Calculated properties

| formula | symmetry | system | experiment | theory | remark | result |
|---|---|---|---|---|---|---|
| NbW | No. 221 | - | - | SevenNet-l3i5 (machine-learned potential) | - | bulk modulus 250 GPa |
| C15 ScIr$_{2}$ | No. 227 | - | volume 16.53 Å³/atom (diffraction) | MACE-MPA-0 (machine-learned potential) | - | volume 16.8 Å³/atom |
| InAlSb$_{2}$ | No. 115 | - | - | PBE+D3(BJ) | - | hole mass (harmonic mean over directions) 0.083 m_e |
| NaLi$_{2}$CuO$_{2}$ | No. 107 | - | - | MACE-MPA-0 (machine-learned potential) | without LO-TO splitting | top optical phonon 625 cm-1 |
| Al$_{2}$PAs | No. 160 | - | - | DFT-PBE | - | bulk modulus 75 GPa |
| ZrTiN$_{2}$ | No. 123 | - | - | DFT (LDA) | - | density of states within about 0.2 eV of the Fermi level 0.422 states/eV per atom; mean Fermi velocity 7.169 10⁵ m/s |
| In$_{3}$GaAl$_{2}$Sb$_{6}$ | No. 115 | - | - | MACE-MPA-0 (machine-learned potential) | - | shear modulus (Hill average) 20.48 GPa; Young's modulus (Hill average) 53.43 GPa; elastic constant C11 79.04 GPa; elastic constant C12 20.02 GPa; elastic constant C13 37.40 GPa; elastic constant C33 62.56 GPa |
| Pb$_{2}$TiHfO$_{6}$ | No. 25 | -1% isotropic strain within the (001) plane | - | DFT-PBE | doubtful | mean electron mass 1.02 m_e |